Computed values

Sc3Ni2Ag (space group P4/mmm); MACE-MPA-0 (machine-learned potential); average volume per atom: 17 Å³/atom
strontium bromide (SrBr2) (space group R-3m); r2SCAN+D3(BJ); average volume per atom: 37 Å³/atom [expt.: SrBr2 (P4/n): volume = 32.08 Å³/atom (diffraction)]
InAu2Sb (space group P21/m), P21/m order with 60% unlike pairs; MACE-MPA-0 (machine-learned potential) (remark: doubtful: it relaxed to a cell whose proportions differ from the given one's by over 8%); average volume per atom: 23 Å³/atom
Nb2Sn3S10 (space group C2/m), +4.5% [010]/[100] shear strain; rVV10; hole effective mass (harmonic mean over directions): 1.584 m0; total energy per atom referenced to zero strain: 2.519 meV per atom; τ_shear: 1.569 GPa
Cu2SiSe3 (space group Cc), +1.5% biaxial strain in the (010) plane; PBEsol (remark: doubtful: the gap is so narrow that the bands may be inverted); hole effective mass (harmonic mean over directions): 0.364 m0
LaMnNP (space group P4/nmm), ferromagnetic configuration; TM; DOS near E_F (about ±0.4 eV): 0.328 states/eV per atom; degree of spin polarisation around E_F: -17.75 %; maximum site-projected spin moment: 1.632 μ_B
C18H10Cl2O2S2 (space group P-1), under 3 GPa; MACE-MPA-0+D3(BJ) (machine-learned potential); average volume per atom: 10 Å³/atom [expt.: C18H10Cl2O2S2 (P-1) at ambient pressure: volume = 11.20 Å³/atom (130 K, diffraction)]
AgRbLi2Te2 (space group P4mm); ωB97X; calculated lowest direct band-gap energy E_dir: 5.394 eV
Ti4AlC2Se (space group P-6m2); PBEsol; DOS near E_F (about ±0.2 eV): 0.259 states/eV per atom
SrCuSeF (space group P4/nmm); PBEsol (remark: doubtful); hole effective mass (harmonic mean over directions): 0.603 m0
Li2LaSi2 (space group P4/mmm); PET-OMAD-S (machine-learned potential); E_form: -0.5 eV per atom
Ag3Cu2NiSn2 (space group R3m), under 4 GPa; PBEsol; average volume per atom: 15 Å³/atom
Ir3Co4 (space group Immm); LDA (VWN); net spin moment: 0.5 μB/atom
CdIn2GeP4 (space group I-42m), in the CdIn2GeAs4 lattice; GW (G₀W₀@HSE06); calculated lowest direct band-gap energy E_dir: 0.924 eV
K2MgCl2I2 (space group I4/mmm), at 0.5 GPa; HSE06; unit-cell parameter a: 5.013 Å; c lattice constant: 17.68 Å; crystal density: 3.192 g cm⁻³; average distance from each atom to its closest neighbor: 2.881 Å; shortest I–X distance (X in the first shell): 2.912 Å; longest I bond length in the first coordination shell: 2.912 Å
C2N2Te3 (space group Pnma); r2SCAN+rVV10; average volume per atom: 25 Å³/atom